Calculated properties

DFT-PBEsol run on CrTiN2 [P63/mmc] (remark: doubtful) finished: DOS within ~0.2 eV of E_F = 0.500 states/eV per atom, near-E_F spin polarization = -25.06 %
LAK run on InN [F-43m] (remark: without LO-TO splitting) finished: highest Γ-point phonon frequency = 450 cm⁻¹; vs experimental value: InN (F-43m): highest zone-centre phonon = 457 cm⁻¹ (film, Raman scattering)